Simulation summary

1. Bi5S6Sb (space group P3m1): PBE+D3(BJ) mean atomic volume 26 Å³ per atom
2. LiCoAlF6 (space group P-31c): PBE+U ΔEf -3.2 eV atom⁻¹
3. C2SiZr (space group P3m1): PET-MAD-S 1.6 (machine-learned potential) ΔEf -0.2 eV atom⁻¹
4. GeIn2O7Si (space group Cm), under biaxial strain of +2% in the (010) plane: HSE06@PBE calculated bandgap energy 4.1 eV
5. AlO6Sc3 (space group R3): RPBE calculated bandgap energy 4.3 eV
6. BiNbSe4 (space group P-6m2): PBE+D3(BJ) unit-cell parameter a 3.566 Å, cell parameter along the c axis 13.09 Å, D_calc 7.116 g/cm3, mean distance to the closest neighbouring atom 2.755 Å, minimum first-shell distance around Se 2.628 Å, longest Se–X distance (X = first-shell neighbor) 2.883 Å
7. Pt3V (space group Pm-3m): PBEsol mean atomic volume 14 Å³ per atom; vs measured: volume 14.59 Å³/atom (diffraction)
8. Cl6K2Ta (space group Fm-3m), under an applied pressure of 1 GPa: PET-OMAD-S (machine-learned potential) mean atomic volume 25 Å³ per atom; vs measured: Cl6K2Ta (Fm-3m) at ambient pressure: volume 27.72 Å³/atom (293 K, diffraction)